DFT results

compound & symmetry & case & method & remark & result & measured \\
\hline
ThSi2-type barium digermanide & - & - & DFT-r2SCAN & - & ΔH$_{f}$ -0.58 eV per atom & - \\
Ga2SeS & P-3m1 & - & r2SCAN+D3(BJ) & without LO-TO splitting & maximum zone-center phonon frequency (no LO-TO splitting) 347 1/cm & GaSe0.5S0.5 (alloy, layered hexagonal, P63/mmc): highest zone-centre phonon 340 cm⁻¹ (Raman spectroscopy) \\
AgCuZn$_{4}$ & #12 & - & DFT-PBEsol & - & electronic density of states near the Fermi level (within about 0.2 eV) 0.204 states/eV per atom & - \\
MnFeCo$_{4}$Ga$_{2}$ & #160 & biaxial ε$_{∥}$ = +2.4%, (11$\bar{2}$0) plane & DFT-r2SCAN & - & V/N 11.9 A^3/atom & - \\
ordered BiOCl$_{0.5}$Br$_{0.5}$ & - & 2D slab, under an in-plane biaxial strain of +2% & DFT-PBEsol & doubtful & ionization potential 7.37 eV & - \\
SrRuFeO$_{6}$ & #162 & - & revTPSS & not the ground state & calculated E$_{g}$ 0.00 eV & - \\
Hf2ZrMoO8 & P-42m & - & DFT (LDA) & doubtful & m$_{h}$* (harmonic average over directions) 1.308 m_e & - \\
SrZnC$_{2}$O$_{6}$ & #148 & - & DFT-r2SCAN & - & calculated E$_{g}$ 4.72 eV & - \\
Sr3LaRuZnO8 & Amm2 & +1.6% biaxial strain in the (100) plane & DFT-r2SCAN & - & first-shell O bond distance (max.) 2.408 Å; strain perpendicular to the (100) plane -1.363 % & - \\
germanium dioxide & #12 & uniaxially strained by -0.5% along [001] & DFT-PBEsol & doubtful & m$_{h}$* (harmonic average over directions) 3.639 m_e & - \\
Ti$_{4}$Ru$_{3}$ & #148 & - & DFT-PBEsol & without LO-TO splitting & maximum zone-center phonon frequency (no LO-TO splitting) 320 1/cm & - \\
ilmenite-type zinc metastannate & - & - & SevenNet-0 (machine-learned potential) & - & V/N 11.9 A^3/atom & - \\